DFT results

Calculations on CrB-type YCo in Cmcm with SevenNet-l3i5 (machine-learned potential) yield a lowest optical phonon at the zone centre (negative if imaginary) of 85.70 cm⁻¹.
With r2SCAN, we obtain for Mn$_2$P in P4/nmm, no. 129 (remark: not the ground state) a density of states within about 0.2 eV of the Fermi level of 0.408 states/eV per atom, a spin polarisation near the Fermi level of -39.31 % and a largest spin moment on one atom of 3.270 μB. Experiment gives Mn2P (P-62m) an ordered moment of 0.84 μB (powder, for Mn, neutron diffraction).
Calculations on CdI2-type HfS$_2$ with HSE06+D3 (remark: without LO-TO splitting) yield a top optical phonon of 336 cm⁻¹. When it is measured, the highest zone-centre phonon is 336 cm⁻¹ (single crystal, Raman scattering).
Calculations on ScTe2 in P-1 with PBEsol yield a density of states within about 0.4 eV of the Fermi level of 0.267 states/eV per atom and a highest zone-centre vibration of the computed cell of 242.8 cm⁻¹.
With LDA, we obtain for Sc2Al3AgSe8 in Imm2 (remark: doubtful: the gap is so narrow that the bands may be inverted) a mean electron mass of 0.17 electron masses.
With HSE06, we obtain for Zr$_3$AlC$_2$N$_2$ in P3m1, no. 156 (with the lattice vectors of Nb$_3$AlC$_2$N$_2$) a density of states within about 0.2 eV of the Fermi level of 0.403 states/eV per atom.
With LDA, we obtain for TiV$_2$Mo in Fm$\bar{3}$m, no. 225 (remark: without LO-TO splitting) a top optical phonon of 264 cm⁻¹.
Calculations on Y3Ni2O6 in I4/mmm with r2SCAN (remark: without LO-TO splitting) yield a top optical phonon of 614 cm⁻¹.